First-principles data

1. Ba₂(NO₃)(OH)₃ in P-62m: DFT-HSE06 ΔHf -1.58 eV per atom
2. Y₂CuO₄ in I4/mmm: r²SCAN+rVV10 magnetic moment per atom 0.00 Bohr magnetons per atom
3. Ti₄Re₃Ru in Im-3m: DFT-PBE volume per atom 15.0 Å³/atom
4. BaHfCl₆ in R-3: DFT-PBE magnetic moment per atom 0.00 Bohr magnetons per atom
5. Ba₂Pb(AsO₄)₂ in R-3m: DFT-r2SCAN ρ 6.30 g cm⁻³, formation energy with respect to competing phases 11 meV/atom, cohesive energy Ec 4.88 eV per atom
6. vanadium difluoride (VF₂) in P-31m: r²SCAN+rVV10 volume per atom 11.9 Å³/atom [experiment: VF2 (P42/mnm): volume = 12.44 Å³/atom (diffraction)]
7. RbScCr₂O₈ in P-3m1: DFT-HSE06 calculated Eg (direct) 3.70 eV
8. LuNi₄P₂ in P4₂/mnm: DFT-r2SCAN ΔHf -0.86 eV per atom